First-principles data

Calculations on tetragonal Al2 Ga1 N4 Y1 (space group P-42m, #111) (keeping the InGaAl2N4 lattice) with DFT-r2SCAN yield a computed electronic band gap of 2.6 eV.
Calculations on Ti3AsN2 (space group P63/mmc) (on the lattice of Ti3AuN2) with DFT-HSE06 yield a computed electronic band gap of 0.0 eV.
Calculations on rhombohedral F1 La1 S1 (space group R-3m, #166) with LAK (remark: doubtful: it includes the strain energy of another functional's geometry) yield a ΔE_f of -3.5 eV atom⁻¹.
With DFT-PBEsol, we obtain for reidite (ZrSiO4) (space group I41/a) (+0.8% biaxial strain in the (001) plane) (remark: without LO-TO splitting) a highest-frequency Γ mode without LO–TO splitting of 854 cm-1. As measured, unstrained ZrSiO4 (I41/a) has a highest zone-centre phonon of 887 cm⁻¹ (298 K, Raman).
With DFT-HSE06, we obtain for tetragonal Ag1 B1 Hg2 S4 (space group I-4, #82) (keeping the AgHg2BSe4 lattice) a computed electronic band gap of 0.8 eV.
Calculations on trigonal Cd1 S2 Sn1 (space group P3m1, #156) (keeping the SnHgS2 lattice) with rSCAN (remark: doubtful) yield an avg. Fermi velocity v_F of 3.722 10⁵ m/s.
With PET-OMAD-S (machine-learned potential), we obtain for marcasite FeTe2 (at a pressure of 4.5 GPa) (remark: without LO-TO splitting) a highest-frequency Γ mode without LO–TO splitting of 287 cm-1.
With r2SCANh, we obtain for ε-InSe (space group P-6m2, #187) (biaxially strained by +2.4% in the (0001) plane) a computed minimum direct band gap of 0.805 eV. Measurements on unstrained InSe (P-6m2) find a band gap of 1.31 eV (4 K, near-band-edge photoluminescence peak).